DFT results

Formula, Space group, System, Functional, Remark, Result, measured
rhombohedral Pd6Te, "R-3m, #166", -, PET-OMat-S (machine-learned potential), without LO-TO splitting, ω_max(Γ) 194 1/cm, -
trigonal TaSiGe, "P3112, #151", -, r2SCAN, -, a 4.875 angstrom; c 6.649 angstrom; theoretical density 10.26 g/cm^3; mean NN distance 2.612 angstrom; distance from germanium to the closest atom in its first coordination shell 2.600 angstrom; maximum distance from Ge to its first-shell neighbors 2.878 angstrom, -
rhombohedral Zn5S3Se2, "R3m, #160", -0.75% uniaxial strain along [0001], r2SCAN, -, average electron effective mass 0.17 m_0, -
tetragonal FeCo2Rh, "I4/mmm, #139", -, PBEsol, -, V/N 11.5 Å³ per atom, -
monoclinic C5H10N2O6, "P21, #4", at 4 GPa, CHGNet 0.3.0+D3(BJ) (machine-learned potential), doubtful: it relaxed to a cell whose proportions differ from the given one's by over 8%; without LO-TO splitting, ω_max(Γ) 3460 1/cm, -
Mn4Pt2LiCu, C222, -, SevenNet-l3i5 (machine-learned potential), without LO-TO splitting, ω_max(Γ) 428 1/cm, -
Ta3Rh5, Cmmm, +1.2% biaxial strain in the (010) plane, r2SCAN, -, a 7.666 angstrom; unit cell dimension b 8.019 angstrom; c 4.011 angstrom; theoretical density 14.24 g/cm^3; mean NN distance 2.693 angstrom; distance from tantalum to the closest atom in its first coordination shell 2.656 angstrom, -
tetragonal Pb2CdHgSe4, "I-42m, #121", -, r2SCAN, -, harmonic average of the effective mass of holes over crystal directions 0.740 m_0, -
HfTa2Ge2, P4/mbm, +2% uniaxial strain along [110], r2SCAN, -, mean lateral strain ε_lat -0.538 %, -
Ga5N2PSb2, R3m, at 7.5 GPa, PET-OMat-S (machine-learned potential), -, V/N 17.3 Å³ per atom, -
triclinic C16H10ZnN4O2, "P-1, #2", +1.2% uniaxial strain along [100], HSE06+D3, -, maximum distance from H to its first-shell neighbors 1.086 angstrom; mean lateral strain ε_lat -0.351 %, -
rock salt TlCl, "Fm-3m, #225", -1% biaxial strain in the (110) plane, PBEsol, -, theoretical density 6.339 g/cm^3; mean NN distance 3.133 angstrom; distance from thallium to the closest atom in its first coordination shell 3.133 angstrom; maximum distance from Tl to its first-shell neighbors 3.167 angstrom; out-of-plane strain normal to (110) 1.098 %, "unstrained TlCl (NaCl structure, Fm-3m): density 6.37 g/cm³"
tetragonal Co2Pt4AuCu, "P4mm, #99", +3% biaxial strain in the (110) plane, PBEsol, -, a 2.709 angstrom; c 15.41 angstrom; theoretical density 17.05 g/cm^3; mean NN distance 2.598 angstrom; distance from gold to the closest atom in its first coordination shell 2.709 angstrom; maximum distance from Au to its first-shell neighbors 2.985 angstrom, -
orthorhombic HfTaNbWSi2, "Amm2, #38", -, PET-MAD-S 1.6 (machine-learned potential), -, V/N 16.1 Å³ per atom, -
orthorhombic IrPtCuAl3, "Cmmm, #65", -, r2SCAN, -, formation energy -0.77 eV per atom, -
CsBrF6, R-3m, +3% uniaxial strain along [0001], GLLB-SC, doubtful, average electron effective mass 5.52 m_0, -
C4H12F4O2S2Sn2, P-1, at 3 GPa, rVV10, -, V/N 10.1 Å³ per atom, "C4H12F4O2S2Sn2 (P-1) at ambient pressure: volume 11.90 Å³/atom (100 K, diffraction)"
tetragonal PbO2, "I41/amd, #141", "+3% biaxial strain in the (100) plane, other dimensions held", HSE06, doubtful, calculated band gap 0.48 eV, "unstrained PbO2 (β, P42/mnm): optical gap 1.7 eV"
Sr9Cd4Bi9, Pbam, +2% biaxial strain in the (010) plane, MACE-MPA-0 (machine-learned potential), -, strain-induced change in total energy 4.645 meV per atom; ⟨σ∥⟩ (tension positive) 1.008 GPa, -
Na3AlF6, I4/mmm, at 5 GPa, HSE06+BSE, -, EB of the lowest-lying direct exciton 1.895 eV; lowest optically allowed excitonic transition energy 6.313 eV; index of refraction n at a wavelength of 589 nm accounting for electron-hole attraction 1.377, "Na3AlF6 (cryolite) at ambient pressure: refractive index 1.338 (at 589 nm, weakly birefringent)"
rhombohedral Pb3HgTe4, "R-3m, #166", -, GFN1-xTB (tight binding), doubtful: the cell is unstable against strain in DFT, C44 81.18 GPa; VRH Poisson's ratio 0.300; longitudinal sound velocity vl (polycrystalline) 3.886 km/s; transverse elastic wave velocity in the polycrystal 2.078 km/s; Debye temperature from elastic constants 223.8 K, -
rhombohedral In3VO7, "R3m, #160", -1% biaxial strain in the (0001) plane, r2SCAN, -, calculated band gap 3.18 eV, -
β-MnO2, "P42/mnm, #136", -, r2SCAN, -, net spin moment 0.00 Bohr magnetons per atom, -
triclinic MnC18N5H16O4, "P-1, #2", +3% uniaxial strain along [001], RS-DDH, -, largest atomic spin magnetic moment 3.451 Bohr magnetons, -